Calculated properties

Rb4AuBr3 (Cmmm) by GGA-PBEsol => Debye temperature from elastic constants 122.7 K
Zn8S6TeSe (Pm, #6) by MACE-MPA-0 (machine-learned potential) => G_Hill 29.12 GPa, aggregate Young's modulus Y (VRH) 75.71 GPa, VRH Poisson's ratio 0.300, speed of sound (longitudinal, polycrystalline) 4.812 km s⁻¹, shear sound speed (polycrystalline) 2.572 km s⁻¹, Debye temperature from elastic constants 306.5 K
CaZn2PCl3 (Pm, #6) by PET-OMAD-S+D3(BJ) (machine-learned potential) => lowest optical phonon frequency at Γ (imaginary shown as negative) 54.77 cm⁻¹
W4Si3Ge5 (Imm2, #44) by r2SCAN meta-GGA => average volume per atom 14.4 Å^3/atom
Zn3InAlSe6 (zinc indium aluminum selenide) (R3, #146) by PET-OMat-S (machine-learned potential) => G_Hill 21.30 GPa, aggregate Young's modulus Y (VRH) 53.68 GPa, C11 64.48 GPa, C12 25.89 GPa, C13 17.70 GPa, C33 84.66 GPa
Mg2GeO4 (Imma) by GGA-PBEsol => bulk modulus 154 GPa; vs expt.: Mg2GeO4 (phase not stated): bulk modulus 179 GPa
InGaO3 II, -2.25% [11-20] uniaxial strain by r²SCAN+D4 (remark: without LO-TO splitting) => highest optical phonon frequency at Γ 680 cm⁻¹
EuC2 (I4/mmm) by HSE12 => average volume per atom 18.5 Å^3/atom; vs expt.: EuC2 (C2/c): volume 18.70 Å³/atom (298 K, diffraction)
BaTiO3 (barium titanium oxide) (R-3, #148) by r²SCAN+SOC => theoretical smallest valence-to-conduction band gap at the same k-point 4.016 eV; vs expt.: BaTiO3 (tetragonal, P4mm): smallest direct gap 3.13 eV (single crystal, 298 K, from k^2 extrapolation, optical absorption edge)
Ti-Ru-Ni-Al compound Ti2RuNiAl2 (P-6m2, #187) by GGA-PBEsol => C33 239.7 GPa, C44 26.91 GPa, direction-averaged Drude plasma frequency 3.903 eV, basal-plane Drude plasma energy ħω_p 3.641 eV, Drude ħω_p (c-axis component) 4.379 eV, directionally averaged resistivity–mean free path product 11.33 10⁻¹⁶ Ω m²
LiTlZrF6 (lithium thallium zirconium fluoride) (P312, #149), -1.5% (0001) biaxial strain by r2SCAN meta-GGA => total energy per atom referenced to zero strain 1.302 meV/atom, mean in-plane stress (negative in compression) -0.830 GPa
ZnB2O4 (C2/c, #15) by HSE06 hybrid DFT => lowest optical phonon frequency at Γ (imaginary shown as negative) 125.0 cm⁻¹
MgMoN2 (magnesium molybdenum nitride) (P63/mmc, #194), under +2.25% shear between [0001] and [11-20] by PBE0-1/3 => theoretical smallest valence-to-conduction band gap at the same k-point 3.494 eV
CuAu-ordered GaAlN2 (P-4m2, #115), at 3 gigapascals by GLLB-SC => theoretical band gap Eg 4.68 eV
Mg2CdZnTe4 (magnesium cadmium zinc telluride) (Pmm2, #25) by HSE06 hybrid DFT => formation enthalpy -0.82 eV/atom
BaSr3AsBiO (I4mm, #107) by HSE06 hybrid DFT => density 5.364 g cm⁻³, mean NN distance 2.880 Å, a-axis lattice constant 4.949 Å, lattice parameter c 17.70 Å, ⟨dNN⟩ for Sr 2.743 Å, ⟨dNN⟩ for Ba 2.674 Å